Computed values

Within PBE, Mn6GeSi (P4/mmm) (remark: not the ground state) is found to have a density ρ of 7.556 g/cm³, an avg. NN distance rNN of 2.525 Å, a cell length a of 3.655 Å, a c-axis lattice parameter of 7.078 Å and an average Mn-site bond length (12 nearest neighbors) of 2.558 Å.
In experiments on MgPd3 (I4/mmm), a = 3.923, c = 15.653 Å (powder X-ray diffraction). alpha-MgPd₃ was studied in PBE, where its density ρ equals 9.135 g/cm³, its avg. NN distance rNN equals 2.795 Å, its cell length a equals 3.967 Å, its c-axis lattice parameter equals 15.87 Å and its average Mg-site bond length (12 nearest neighbors) equals 2.806 Å.
AlNbC₂ (No. 156) was studied in PBEsol, where its density ρ equals 5.043 g/cm³, its avg. NN distance rNN equals 2.052 Å, its cell length a equals 3.520 Å, its c-axis lattice parameter equals 8.832 Å and its average Nb-site bond length (first coordination sphere) equals 2.095 Å.
TiSiS₄ (No. 115) was studied in PBE+D3(BJ), where its density ρ equals 2.628 g/cm³, its avg. NN distance rNN equals 2.216 Å, its cell length a equals 3.433 Å, its c-axis lattice parameter equals 10.94 Å and its average Ti-site bond length (4 nearest neighbors) equals 2.259 Å.
AlB₂As₃ (No. 155) was studied in PBE, where its density ρ equals 3.660 g/cm³, its avg. NN distance rNN equals 2.048 Å, its cell length a equals 6.115 Å, its c-axis lattice parameter equals 22.98 Å and its average As-site bond length (first coordination sphere) equals 2.015 Å.
HfZr₂TaO₈ (No. 38) was studied in r2SCAN, where its density ρ equals 8.388 g/cm³, its avg. NN distance rNN equals 2.055 Å, its cell length a equals 3.586 Å, its b equals 7.159 Å, its c-axis lattice parameter equals 10.33 Å and its average Ta-site bond length (4 nearest neighbors) equals 2.028 Å.
As measured, TiN (cubic, Fm-3m) has a density of 5.39 g/cm³ (298 K, from lattice constants). Within PBEsol, TiN (P63/mmc) is found to have a density ρ of 5.328 g/cm³, an avg. NN distance rNN of 2.131 Å, a cell length a of 2.943 Å, a c-axis lattice parameter of 5.143 Å and an average Ti-site bond length (6 nearest neighbors) of 2.131 Å.
As measured, Cs2NaBiF6 (Fm-3m) has a = 9.19 Å (diffraction). elpasolite Cs2NaBiF6 (Fm-3m) was studied in PBEsol, where its density ρ equals 5.313 g/cm³, its avg. NN distance rNN equals 2.460 Å, its cell length a equals 9.145 Å and its average Bi-site bond length (6 nearest neighbors) equals 2.260 Å.